{"compound": "GaAl₃N₃As", "space_group": "Cm, monoclinic", "method": "AM05", "remark": "doubtful: it includes the strain energy of another functional's geometry", "ΔE_mix vs. Cm Ga₄N₃As and Cm Al₄N₃As [meV per atom]": -34.26}
{"compound": "PbCdSSe", "space_group": "P3m1, trigonal", "method": "DFT (PBEsol)", "electron effective mass m* [m0]": 0.25}
{"compound": "Ta₅TiC₆", "space_group": "P3̄m1, trigonal", "method": "DFT (PBEsol)", "formation energy from the elements [eV per atom]": -0.74}
{"compound": "V₂WTaC₄", "space_group": "P3m1, trigonal", "method": "PET-OMat-S (machine-learned potential)", "shear modulus (VRH average) [GPa]": 165.2, "Young's modulus (Voigt–Reuss–Hill average) [GPa]": 422.1, "single-crystal elastic constant C11 [GPa]": 544.1, "single-crystal elastic constant C12 [GPa]": 177.4, "single-crystal elastic constant C13 [GPa]": 171.6, "single-crystal elastic constant C33 [GPa]": 738.2}
{"compound": "HfBaP₂", "space_group": "R3̄m, rhombohedral", "method": "HSE06 hybrid DFT", "electronic density of states near the Fermi level (within about 0.2 eV) [states/eV per atom]": 0.084}
{"compound": "Al₂B₄N₅Sb", "space_group": "R3, rhombohedral", "method": "r2SCAN meta-GGA", "single-crystal elastic constant C13 [GPa]": 75.66, "single-crystal elastic constant C33 [GPa]": 236.7, "single-crystal elastic constant C44 [GPa]": 64.97, "Poisson's ratio ν_H in the Hill approximation": 0.256, "longitudinal wave velocity of the polycrystalline aggregate [km/s]": 8.773, "transverse elastic wave velocity in the polycrystal [km/s]": 5.023}
{"compound": "scheelite-type lutetium vanadate", "space_group": "I4₁/a, tetragonal", "system": "(110) in-plane biaxial strain of +0.5%", "method": "HSE06 hybrid DFT", "calculated band gap [eV]": 4.15, "lab value": "unstrained LuVO4 (I41/amd): band gap 3.76 eV (optical absorption)"}
{"compound": "In₂Pd", "space_group": "R3̄m, rhombohedral", "system": "in the AgIn₂ lattice", "method": "DFT (PBEsol)", "average nearest-neighbor distance ⟨d_NN⟩ [Å]": 2.823, "Pd-site bond length averaged over the 12 nearest neighbours [Å]": 3.047}
{"compound": "CaSiGeO₅", "space_group": "C2/c, monoclinic", "method": "HSE06 hybrid DFT", "remark": "doubtful: it includes the strain energy of another functional's geometry", "ΔE_mix vs. C2/c CaGe₂O₅ and C2/c CaSi₂O₅ [meV per atom]": -39.61}
{"compound": "AuYSi", "space_group": "P6₃mc, hexagonal", "method": "DFT (PBEsol)", "average volume per atom [Å3/atom]": 19.9, "lab value": "volume 20.03 Å³/atom (diffraction)"}
{"compound": "NbTaAsP", "space_group": "Imm2, orthorhombic", "method": "DFT (PBEsol)", "formation energy from the elements [eV per atom]": -0.88}
{"compound": "Hg₄CdSe₃Te₂", "space_group": "Imm2, orthorhombic", "system": "(001) in-plane biaxial strain of +1.6%", "method": "r2SCAN meta-GGA", "lowest Γ-point phonon frequency excluding acoustic modes (imaginary reported as negative) [cm^-1]": 15.11}